Computed values

## Ruddlesden-Popper Sr3Fe2O6, +4.5% shear strain between [001] and [110]
optB86b-vdW results
remark: not the ground state
density of states N(E) averaged over approximately EF ± 0.4 eV: 0.446 states/eV per atom
spin polarization around the Fermi energy: -68.18 %
largest on-site spin moment: 3.392 μB

## H2InF5 (P1)
rVV10 results
me*: 0.58 m_e

## Nb5Ni (P4/mmm)
GGA-PBEsol results
V/N: 16.4 A^3/atom
experimental value: Nb5Ni (Fd-3m): volume 16.44 Å³/atom (diffraction)

## ScNb2Mo (Immm)
HSE12s results
theoretical band-gap energy: 0.00 eV